DFT results

Crystal  Space group  Case  Method  Remark  Result  experiment
orthorhombic WMoS4  Amm2  -  rVV10  -  volume 18.8 Å3/atom  -
orthorhombic Zr4CN  Cmmm  (010) biaxial strain, ε∥ = +2%, ε⊥ = 0  HSE06  without LO-TO splitting  highest Γ-point phonon frequency 588 cm⁻¹  -
PdAg3  I4/mmm  -  r2SCAN  -  volume 16.6 Å3/atom  -
In2GaAlP3Sb  Cm  -  PET-OMAD-S (machine-learned potential)  -  volume 24.7 Å3/atom  -
trigonal InGa5P5Sb  P3m1  (0001) biaxial strain, ε∥ = +2.4%, ε⊥ = 0  r2SCAN  -  mean nearest-neighbor separation 2.426 Å; shortest bond length from In to its first coordination sphere 2.529 Å; first-shell In bond distance (max.) 2.579 Å  -
Mo2IrNi  P4/mmm  -  HSE06  -  average DOS within approximately ±0.2 eV of the Fermi level 0.497 states/eV per atom; average Fermi velocity 5.232 10⁵ m/s  -
orthorhombic Sc2TiS4  Cmmm  lattice fixed to that of Sc2HfS4  PBEsol  -  mean nearest-neighbor separation 2.510 Å; average of the 6 shortest interatomic distances from the Ti site 2.499 Å  -
rhombohedral Ta2W3Nb2  R-3m  -  PBEsol  -  heat of formation -0.06 eV/atom  -
rhombohedral MoPt3  R-3m  -  PBEsol  -  average DOS within approximately ±0.2 eV of the Fermi level 0.836 states/eV per atom; average Fermi velocity 5.236 10⁵ m/s  -
orthorhombic Ru2CuAl  Pmmm  lattice fixed to that of Pt2CuAl  WC  -  average DOS within approximately ±0.2 eV of the Fermi level 1.441 states/eV per atom; average Fermi velocity 2.926 10⁵ m/s  -
orthorhombic TaNb2  Cmcm  -  r2SCAN  -  lowest Γ-point phonon frequency excluding acoustic modes (imaginary reported as negative) 92.14 cm⁻¹  -
rhombohedral MgGeN2  R-3m  +1.5% (10-10) biaxial strain  r2SCAN  -  cell parameter along the c axis 15.09 Å; density ρ 5.388 g/cm3; mean nearest-neighbor separation 2.065 Å; shortest bond length from Ge to its first coordination sphere 2.021 Å; first-shell Ge bond distance (max.) 2.062 Å; ε⊥ (normal to the (10-10) plane) -0.581 %  unstrained MgGeN2 (Pna21): density = 4.41 g/cm³ (X-ray density, X-ray powder diffraction)
orthorhombic In4PAsSb2  Amm2  -  PBEsol  -  Voigt–Reuss–Hill shear modulus 23.67 GPa; polycrystalline Young's modulus (Hill) 61.37 GPa; ν (Hill average) 0.297; hardness (Vickers, empirical estimate) 3.573 GPa; longitudinal wave velocity of the polycrystalline aggregate 3.859 km/s; polycrystalline transverse sound velocity 2.075 km/s  -
tetragonal AlBN2  P-4m2  -  r2SCAN  -  computed Eg (direct) 3.626 eV  -
monoclinic SnSi4Ge2C  Cm  -1.5% (001) biaxial strain  LDA  doubtful  energy relative to the unstrained structure 3.860 meV/atom  -
BaZnLa2O5  Immm  -  MACE-MPA-0 (machine-learned potential)  -  volume 16.0 Å3/atom  BaZnLa2O5 (I4/mcm): volume = 15.37 Å³/atom (diffraction)
SnGeO4  Pmmm  -  HSE06  -  first-shell Sn bond distance (max.) 2.065 Å  -
CsK3Au2Bi2  Pm  -  AM05  doubtful  hole effective mass mh* harmonically averaged over directions 1.532 m₀  -
hexagonal ZrIrGe  P-6m2  -  MACE-MPA-0 (machine-learned potential)  -  heat of formation -0.81 eV/atom  -
tetragonal FeCu5Pt2  I4/mmm  -  PBEsol  not the ground state  ν (Hill average) 0.331; longitudinal wave velocity of the polycrystalline aggregate 4.855 km/s; polycrystalline transverse sound velocity 2.442 km/s; Debye temperature from elastic constants 352.2 K  -
tetragonal CdZnSi2P4  I-4  -  AM05  -  volume 19.9 Å3/atom  -
monoclinic InAl3P2Sb2  C2  -  PBEsol  -  longitudinal wave velocity of the polycrystalline aggregate 5.172 km/s; polycrystalline transverse sound velocity 2.859 km/s; Debye temperature from elastic constants 322.1 K  -
tetragonal MgBePb2P4  I-4  -  PBEsol  doubtful: the gap is so narrow that the bands may be inverted  electron band mass 0.21 m₀  -
trigonal V2CuCS2  P3m1  -  PET-OMAD-S (machine-learned potential)  -  Voigt–Reuss–Hill shear modulus 67.24 GPa; polycrystalline Young's modulus (Hill) 177.4 GPa; elastic constant C11 254.9 GPa; elastic constant C12 91.94 GPa; elastic constant C13 122.4 GPa; elastic constant C33 301.7 GPa  -